DFT results

| compound | symmetry | system | theory | remark | total magnetic moment per atom [μ_B/atom] | measured |
|---|---|---|---|---|---|---|
| Cl3 Co1 Cu1 I1 | P1 | - | optB88-vdW | - | 0.66 | - |
| As1 Cr1 S4 | - | ultrathin sheet, constrained to the CrPS₄ lattice | GGA-PBEsol | - | 0.50 | - |
| CoCu6 | R-3 | - | HISS | - | 0.27 | - |
| Ni2 P2 U1 | I4/mmm | - | r²SCAN | - | 0.47 | - |
| Mn7 O12 Sr1 | Im-3 | under biaxial strain of -3% in the (001) plane, other dimensions fixed | GGA-PBEsol | doubtful: two programs disagree under PBEsol | 1.20 | - |
| Co1 Fe5 Ge1 Mn1 | P2/m | biaxially strained by +3% in the (100) plane | HSE | - | 2.53 | - |
| Co1 Fe1 La2 O6 | R-3 | - | HSE | - | 0.50 | - |
| Mn1 Ni2 Sb1 | P4/mmm | constrained to the MnNi₂As lattice | GGA-PBEsol | doubtful: it relaxed to a cell whose proportions differ from the given one's by over 8% | 0.00 | unstrained Mn1 Ni2 Sb1 (Fm-3m): saturation moment per atom 0.8175 μB (low-temperature magnetization) |
| Cr1 Ni4 Se8 | F-43m | - | HLE17 | not the ground state | 0.44 | - |
| Ca1 Cr1 Rh2 | P4/mmm | at 6 gigapascals | OFR2 | - | 0.56 | - |
| Co3 W1 | Pm-3n | moments aligned ferromagnetically | v2-sregTM | - | 0.67 | - |
| Al3 Cr1 Ni2 | P4/mmm | - | r²SCAN | not the ground state | 0.00 | - |
| Ge2 Mn2 Tm1 | I4/mmm | biaxially strained by +3% in the (110) plane | GGA-PBEsol | - | 1.11 | - |
| U2RuGa8 | P4/mmm | +2.4% uniaxial strain along [001], other dimensions held | GGA-PBEsol | not the ground state; doubtful | 0.34 | - |
| C1 Fe1 Ga1 La2 | P4/mmm | - | vdW-DF2 | - | 0.13 | - |
| As4 Ba1 Ca1 Mn4 | Pm | biaxially strained by +2% in the (001) plane | GGA-PBEsol | - | 0.02 | - |
| F6 Mo1 Pb1 | P312 | ε_[0001] = -1.5%, uniaxial | r²SCAN | - | 0.25 | - |
| Au2CoSn | F-43m | - | HSE | - | 0.48 | - |
| Co3Cu5 | P4/mmm | - | GGA-PBEsol | - | 0.59 | - |
| FeB-type manganese monoboride | Pnma | ε_[010] = +0.75%, uniaxial | r²SCAN | - | 1.01 | unstrained MnB (Pnma): saturation moment per atom 0.96 μB (extrapolated to 0 K) |
| Cr3 Pt5 | P4/mmm | - | HSE | - | 1.34 | - |
| Mn3 Nb1 Zn8 | P3m1 | - | GGA-PBEsol | - | 0.65 | - |
| Co1 Pd1 Pt2 | P4/mmm | +−+− spin arrangement | r²SCAN | - | 0.00 | - |
| Fe7Co5PtNi | P4mm | at 10 GPa | r²SCAN | - | 2.20 | - |
| Cu3 Ni2 | Immm | - | HISS | doubtful: the cell isn't fully relaxed | 0.38 | - |
| Co2Mg3 | P-3m1 | - | WC | - | 0.38 | - |
| Sc4TiCd5 | P4/mmm | +0.5% biaxial strain in the (110) plane | HISS | - | 0.14 | - |
| Mn3GeSn2 | P6/mmm | spins ferromagnetic | TPSS | - | 1.12 | - |
| Fe3 Ir2 Ni5 | P3m1 | ε_[0001] = +3%, uniaxial | v2-sregTM | - | 1.16 | - |
| Co1 Ge1 Rh2 | I4/mmm | constrained to the Rh₂CoPb lattice | AM05 | - | 0.61 | - |
| Cu1 Ge1 Tm1 | P6₃mc | - | HISS | - | 0.67 | - |
| Fe4 Pd1 Pt1 | F-43m | tetrahedral spin order | GGA-PBEsol | - | 0.00 | - |